formula  space group  case  functional  remark  result  measured
Zr₃GeO₈  C2/m  -  DFT-PBEsol  -  average electron effective mass 0.63 m_0  -
SrAg₂PbGe  C2  -  r²SCAN+rVV10  -  electronic DOS in a window of about ±0.4 eV centered on the Fermi energy 0.286 states/eV per atom  -
SrMoF₆  P312  -  DFT-PBEsol  -  lowest zone-center optical phonon frequency (negative if imaginary) 42.04 cm-1  -
LiPF6  Fm-3m  -  DD-PBE0  -  calculated band gap 15.3 eV  -
CsKNaH2F  I4mm  -  DFT-PBEsol  doubtful: the cell and its end members may not have kept one structure  ΔH_mix relative to CsNa₂H₂F (Immm) and CsK₂H₂F (Immm) 11.02 meV per atom  -
cadmoselite (CdSe)  -  biaxial ε∥ = +1.6%, (112̄0) plane  DFT-r2SCAN  -  mean atomic volume 29 Å³ per atom  unstrained CdSe (P63mc): volume = 28.05 Å³/atom (diffraction)
ordered In₀.₄Ga₀.₂Al₀.₄As  R3m  -  DFT-PBEsol  -  single-crystal elastic constant C33 125.5 GPa; single-crystal elastic constant C44 29.69 GPa; ν_VRH 0.276; theoretical Vickers hardness (Hv, empirical model) 5.085 GPa; longitudinal sound speed in the polycrystalline material 4.728 km s⁻¹; speed of sound (shear waves, polycrystal) 2.632 km s⁻¹  -
AgLi₂LaP₂  P3̄m1  -1.5% [0001] uniaxial strain  PET-MAD-S 1.6 (machine-learned potential)  -  mean atomic volume 18 Å³ per atom  -